DFT results

PBEsol predicts that the (11-20) face of InAlAsSb in P3m1 (4.3 Å film) has a calculated smallest direct gap of 1.574 eV. HSE06@PBE predicts that the (010) face of InGaAlAs3 in Imm2 (4.1 Å film) has a calculated smallest direct gap of 2.059 eV. PBE gives the (110) face of Cs2AgGaF6 in Fm-3m (12.7 Å film) a calculated smallest direct gap of 2.683 eV. PBE+D3(BJ) predicts that a two-dimensional crystal of Bi2Sb2Se3Te3 in Pm (1 layer) has a calculated smallest direct gap of 0.788 eV. As measured, bulk GeO2 (rutile, P42/mnm) has a band gap of 4.68 eV (10 K, optical absorption). HSE06 predicts that the (100) face of α-cristobalite germanium(IV) oxide (9.9 Å film) has a calculated smallest direct gap of 4.972 eV. PBEsol gives the (010) face of hafnium titanate in P21212 (7.6 Å film) a calculated smallest direct gap of 2.617 eV. r2SCAN predicts that a two-dimensional crystal of InAlSeTe in P3m1 (3 layers) has a calculated smallest direct gap of 0.943 eV. Measurements on SnS2 (P-3m1) find a smallest direct gap of 2.88 eV (CdI2 type, single crystal, forbidden direct transitions, optical absorption). HSE06 gives 2H-SnS2 in P-3m1 a calculated smallest direct gap of 2.722 eV. HSE06@PBE predicts that the (001) face of ZrHfO4 in P2/c (5.3 Å film) has a calculated smallest direct gap of 5.532 eV. When GaSb (P63mc) is measured, the band gap is 0.84 eV (nanostructure, monochromated valence EELS onset). revPBE predicts that wurtzite gallium(III) antimonide (remark: doubtful: the gap is so narrow that the bands may be crossed or inverted) has a calculated smallest direct gap of 0.114 eV. HSE06@PBE predicts that InAlSb2 in R3m has a calculated smallest direct gap of 1.086 eV. When bulk PbS (rocksalt, Fm-3m) is measured, the smallest direct gap is 0.41 eV (300 K). PW91 gives the (001) face of galena (lead monosulfide) (8.9 Å film) a calculated smallest direct gap of 0.955 eV. As measured, bulk SiP2 (Pbam) has an optical gap of 1.89 eV (300 K, optical absorption). vdW-DF2 gives a two-dimensional crystal of silicon diphosphide in Pbam (2 layers) a calculated smallest direct gap of 1.292 eV. In the lab, CuTe2I (P21/c) shows an optical gap of 1.2 eV (single crystal, 298 K, spectral reflectance). PBEsol gives CuTe2I in P21/c a calculated smallest direct gap of 0.868 eV. PBEsol gives Ge5STe4 in Cm a calculated smallest direct gap of 0.344 eV. TPSS predicts that bismuth disulfide in C2/m has a calculated smallest direct gap of 1.372 eV. Experiment gives bulk As2Se3 (phase not stated) a smallest direct gap of 2.2 eV (single crystal, optical absorption and photoconduction). HSE06@PBE predicts that a two-dimensional crystal of diarsenic triselenide in C2/m (2 layers) has a calculated smallest direct gap of 1.245 eV. In the lab, bulk SiC (3C, F-43m) shows a smallest direct gap of 6.0 eV (298 K). MS2 gives the (10-10) face of 4H-carborundum (10.7 Å film, hydrogen-capped) a calculated smallest direct gap of 2.923 eV. PBE predicts that the (100) face of In2TeS in Pmn21 (8.5 Å film) has a calculated smallest direct gap of 1.169 eV. PBE+D3(BJ) gives alpha-MgH2 in P42/mnm a calculated smallest direct gap of 4.522 eV. Measurements on bulk BeO (P63mc) find a band gap of 10.4 eV. HSE06@PBE predicts that the (10-10) face of wurtzite beryllium monoxide in P63mc (9.3 Å film) has a calculated smallest direct gap of 7.367 eV. optB86b-vdW gives the (10-10) face of Mg2SnS3 in P-3m1 (6.6 Å film) a calculated smallest direct gap of 2.313 eV. When bulk ZnS (sphalerite, F-43m) is measured, the band gap is 3.6 eV. PBE gives the (11-20) face of 9R-zinc monosulfide (3.8 Å film) a calculated smallest direct gap of 3.015 eV. Experiment gives GaP (wurtzite, P63mc) a band gap of 2.13 eV (nanostructure, 4 K). r2SCAN predicts that the (10-10) face of wurtzite gallium monophosphide in P63mc (6.7 Å film) has a calculated smallest direct gap of 1.961 eV. HSEsol gives a two-dimensional crystal of BiSbSe3 in R3m (1 layer) a calculated smallest direct gap of 1.452 eV. PBEsol+D3 predicts that β-trigermanium tetranitride in P63/m has a calculated smallest direct gap of 2.082 eV. HSE06 predicts that the (11-20) face of CdHgSe2 in P3m1 (6.6 Å film) has a calculated smallest direct gap of 2.117 eV. PBE+D3 gives the (010) face of Hg2ZnSTe2 in Imm2 (8.8 Å film) a calculated smallest direct gap of 0.551 eV. When AlN (F-43m) is measured, the smallest direct gap is 5.93 eV (film, spectroscopic ellipsometry). HSE06@PBE predicts that the (110) surface of AlN in F-43m (7.7 Å film) has a calculated smallest direct gap of 3.984 eV. PBE gives the (11-20) surface of Cd2SSe in R-3m (3.9 Å film) a calculated smallest direct gap of 1.126 eV. PBE0@PBE gives InGaSSe in R3m a calculated smallest direct gap of 1.614 eV. HSE06 gives the (100) surface of Mg2SnSiN4 in I-4 (4.7 Å film) a calculated smallest direct gap of 1.946 eV.